Calculated properties

(010)-oriented As3BiPd4 surface (#44), 18.0 Å film
functional: optB88-vdW
calculated band gap: 0.00 eV

Ag2Al6Co6CuIr (#107)
functional: EV93
calculated band gap: 0.00 eV

BIr6Sc2 (#225)
functional: GGA-PBEsol
calculated band gap: 0.00 eV

(110)-oriented Ag3Cu7 surface (#99), 7.7 Å film
functional: HSE
calculated band gap: 0.00 eV

Li2RaGeSe4 (I-42m), (100) surface, 10.5 Å film
functional: HSE
calculated band gap: 2.70 eV

Rb2AgCoCl6 (P-3m1)
functional: GGA-PBEsol
calculated band gap: 0.78 eV

BaIr4In6, (001) film, about 10 Å thick (on the ordered crystal's own axes)
functional: r²SCAN
calculated band gap: 0.00 eV

(111)-oriented In2Mg6N surface (#225), 10.2 Å film
functional: HSEsol
calculated band gap: 0.00 eV

MgSnN2 (magnesium tin nitride), (100)-oriented film, about 9 Å thick ({10-10} on the underlying hexagonal axes), with Pb for the outermost Sn
functional: HSE
calculated band gap: 0.56 eV

Hf2MoPd (Fm-3m), (110) surface, 4.6 Å film
functional: mTASK
calculated band gap: 0.00 eV

(110)-oriented Br2Cs surface (#139), 10.3 Å film
functional: WC
calculated band gap: 1.84 eV

(101)-oriented Nb5Se4 surface (#87), 9.7 Å film
functional: HSEsol
calculated band gap: 0.00 eV
experiment: bulk Nb5Se4 (I4/m): band gap = 0 eV (a metal, no gap)

La3CoAl3Si2 (P-62m), (10-10) surface, 18.4 Å film
functional: GGA-PBEsol
calculated band gap: 0.00 eV

Cd2SeTe7Zn6 (#25)
functional: GGA-PBEsol
calculated band gap: 0.58 eV

Ga4In2SeTe5 (#8)
functional: HSE06+D3(BJ)
calculated band gap: 1.54 eV

(010)-oriented AuSbSrTe3 surface (#11), 6.6 Å film
functional: HSE
calculated band gap: 1.25 eV

(11-20)-oriented CIrV2 surface (#160), 4.2 Å film
functional: HSEsol
calculated band gap: 0.00 eV

(010)-oriented Ga4Sr3 surface (#71), 9.4 Å film
functional: HSE
calculated band gap: 0.00 eV

Ti3Sn (Pm-3m)
functional: PBEsol+DMFT
calculated band gap: 0.00 eV

(001)-oriented BrHIn surface (#12), 13.4 Å film
functional: HSE
calculated band gap: 2.93 eV

(001)-oriented NbNiSi2Zr surface (#12), 8.2 Å film
functional: r2SCAN-L
calculated band gap: 0.00 eV

(100)-oriented Ir4NiRu4 surface (#139), 8.0 Å film
functional: r2SCAN+rVV10
calculated band gap: 0.00 eV

(110)-oriented Cu3RuY4 surface (#123), 7.2 Å film
functional: HSE
calculated band gap: 0.00 eV

(110)-oriented Rh8V surface (#139), 11.3 Å film
functional: optB86b-vdW
calculated band gap: 0.00 eV

(100)-oriented Rh2Sb surface (#62), 11.4 Å film
functional: GGA-PBEsol
calculated band gap: 0.00 eV

CaRhZn (Pnma), (010) surface, 6.6 Å film
functional: HSE
calculated band gap: 0.00 eV

GaIn3SSe3 (#8)
functional: r2SCAN+D3(BJ)
calculated band gap: 0.75 eV

Ag2AsInSe4 (#39)
functional: GGA-PBEsol
calculated band gap: 0.94 eV

HfO2 (hafnia) (#31)
functional: HSE12s
calculated band gap: 5.71 eV
experiment: HfO2 (phase not stated): band gap = 5.5 eV

(110)-oriented InNiPdZn surface (#216), 4.3 Å film
functional: HSE
calculated band gap: 0.00 eV

S4ScTl5 (#12), 2D slab, 1 layer
functional: HSE
calculated band gap: 1.04 eV

TiTe2 (R-3m), sheet, 4 layers
functional: rVV10
calculated band gap: 0.00 eV
experiment: bulk TiTe2 (P-3m1): band gap = 0 eV (metallic, no gap)